Simulation summary

When ordered CdSe0.6Te0.4 in C2/m, No. 12 is calculated with HSE06, the calculated bandgap energy is 0.00 eV. When CdSe0.6Te0.4 (hexagonal, P63mc) is measured, the band gap is 1.55 eV (film, optical absorption). We ran PBEsol on Heusler Co2MnGa (ε_[110] = +1.6%, uniaxial) and found that its net magnetization is 1.02 μB per atom. As measured, unstrained Co2MnGa (L21, Fm-3m) has a saturation moment per atom of 1.01 μB (spontaneous magnetisation at 4.2 or 5 K).